First-principles data

r2SCAN meta-GGA gives orthorhombic CsS₃Ta [Pna2₁, No. 33] a density ρ of 4.48 g/cm^3 and a cohesive energy per atom of 4.87 eV per atom.
r2SCAN meta-GGA predicts that LiSn [Fd-3m] has a V/N of 23.1 Å³/atom. When LiSn (P2/m) is measured, the volume is 20.53 Å³/atom (diffraction).
HSE06 hybrid DFT predicts that rhombohedral F₆HfHg [R3̄, No. 148] has a computed direct gap E_g^dir of 6.13 eV.
r2SCAN meta-GGA predicts that orthorhombic B₄LuMn [Cmmm, No. 65] has a largest site-resolved magnetic moment of 1.85 μB, a μ_0M_s of 0.00 T, a spin polarization ratio at the Fermi energy (absolute value) of 0.0 % and a min(E_non-FM) − E_FM of -16 meV per magnetic atom.
r2SCAN meta-GGA predicts that tetragonal Cs₃IrO₂ [P4₂/mnm, No. 136] has a computed direct gap E_g^dir of 1.62 eV.
r2SCAN meta-GGA gives orthorhombic NbO₃Sc [Imm2, No. 44] a formation enthalpy of -3.17 eV per atom.
HSE06 hybrid DFT gives triclinic AuBiBr₆ [P1̄, No. 2] a computed direct gap E_g^dir of 2.21 eV.
a fit to the RPA's screening (on r2SCAN's bands) gives monoclinic BiO₂Tl [P2₁/m, No. 11] a reciprocal screening length of 1.23 Å⁻¹.
DFT-LDA predicts that tetragonal I₆PtTl₂ [P4/mnc, No. 128] (compare: mixture) has a volume in the local-density approximation of 32.83 Å³/atom and a LDA-calculated formation enthalpy ΔH_f at 0 K of -0.353 eV per atom.
DFT (PBE) predicts that orthorhombic Cs₃ITe [Pnma, No. 62] has a V/N of 57.9 Å³/atom.
RPBE against the same mixture gives Ni2Ta6C3S6 [P-3m1] (compare: mixture) a ΔE_RPBE vs. competing-phase mixture of 7 meV/atom.
r2SCAN meta-GGA gives hexagonal Au₃RbTl₅ [P6/mmm, No. 191] a formation enthalpy of -0.07 eV per atom.
r2SCAN meta-GGA gives orthorhombic CuS₃Ta [Pnma, No. 62] a formation enthalpy of -0.88 eV per atom.
r2SCAN+rVV10 predicts that tetragonal BaHfN₂ [P4/nmm, No. 129] has a density ρ of 8.05 g/cm^3, an energy above the lowest-energy combination of other phases of -111 meV/atom and a cohesive energy per atom of 6.27 eV per atom.
r2SCAN+rVV10 gives tetragonal Na₂O₇SrTa₂ [I4/mmm, No. 139] an elastic shear modulus of 74 GPa and a Young's modulus (Y) of 189 GPa.
r2SCAN+rVV10 gives rhombohedral Au₃K₂Lu₅O₁₀ [R3m, No. 160] a magnetic moment of 0.00 μB per atom.
r2SCAN+rVV10 gives triclinic (H₃O)BPO₄(OH)·3H₂O [P1, No. 1] a formation enthalpy of -1.45 eV per atom.
r2SCAN meta-GGA gives monoclinic BaN₃NpZn [P2₁/m, No. 11] a magnetic moment of 0.00 μB per atom.
DFT (PBE) predicts that α-VIr [Cmmm] has a magnetic moment of 0.00 μB per atom.
r2SCAN+rVV10 predicts that trigonal AlNdO₆Te [P3̄1c, No. 163] has a bulk modulus B of 161 GPa.
DFT (PBE) predicts that hexagonal B₄Er₃Ir₁₁ [P6/mmm, No. 191] has a density ρ of 16.52 g/cm^3, an energy above the lowest-energy combination of other phases of 45 meV/atom and a total density of states (TDOS) at E_F of 0.68 per eV per atom.
PBEsol+DMFT at 600 K predicts that orthorhombic Ba₂CoMnO₆ [Pmma, No. 51] (double counting: following, kelvin: 600) has a magnetic-ion share of the DOS at whichever edge of that gap has the smaller share of 0.0 %.
r2SCAN meta-GGA gives tetragonal Ga₂Th [I4₁/amd, No. 141] a bulk modulus B of 103 GPa.
the learned potential PET-MAD, at its own relaxed structure and not DFT's gives hexagonal AsLiPt [P6₃/mmc, No. 194] a volume V after geometry optimisation with a machine-learned force field of 15.22 Å³/atom, a MLIP formation energy (MLIP-relaxed structures) of -0.613 eV per atom and a formation energy with respect to competing phases, with relaxations and energies from the same ML interatomic potential of 89 meV/atom.